DFT results

1. FeAsI (Pmn21): GGA-PBE hole effective mass (harmonic mean over directions) 0.919 m_e
2. Zr9MoCr3Ni (P63/mmc, #194): GGA-PBE volume 19.2 Å^3/atom
3. MgPb2TeO6 (Fm-3m): r²SCAN (remark: without LO-TO splitting) ω_max(Γ) 776 cm-1; vs experiment: highest zone-centre phonon 761 cm⁻¹ (powder, Raman)
4. Cd4SnSiO8 (I-4), -1.5% uniaxial strain along [001]: r²SCAN computed E_gap 1.50 eV
5. Sc2TeSe (P3m1, #156), +1.6% (0001) biaxial strain: PBE+D3(BJ) lattice strain perpendicular to the (0001) planes -1.337 %
6. PtZnSi2 (P-3m1, #164): DFT-LDA computed E_gap 0.00 eV
7. SrSnNb2O6 (P4/mmm): vdW-DF-C09 computed E_gap 0.00 eV
8. HfZrCN (P4/mmm): AM05 formation energy per atom -1.46 eV atom⁻¹
9. MgZnO2 (R-3m), -3% biaxial strain in the (0001) plane: MACE-MPA-0 (machine-learned potential) volume 9.5 Å^3/atom
10. Cd3ZnTe4 (P3m1): GGA-PBEsol volume 32.3 Å^3/atom
11. low cristobalite (silicon dioxide): DFT-LDA mass density 2.370 g/cm³, avg. NN distance rNN 1.602 Å, unit-cell parameter a 4.947 Å, lattice constant c 6.881 Å, shortest Si–X distance (X any atom) 1.602 Å; vs experiment: density 2.3 g/cm³ (cristobalite, listed as specific gravity), a = 4.972, c = 6.922 Å (α-cristobalite)
12. HfSi2N4 (I-42d, #122): GGA-PBE computed Eg (direct) 3.261 eV
13. tetragonal PTO: r²SCAN static dielectric constant ε0 39.8; vs experiment: static permittivity 203 (eps33, constant stress, poled)
14. Pb2HfTiO6 (R3m, #160): GGA-PBE hole effective mass (harmonic mean over directions) 0.606 m_e
15. ZrVNiSi2 (I-4m2, #119): GGA-PBEsol total magnetic moment per atom 0.09 μB/atom
16. Mn2Sb2Te5 (P-3m1, #164): DFT-LDA (remark: doubtful: it includes the strain energy of another functional's geometry) formation energy per atom -0.02 eV atom⁻¹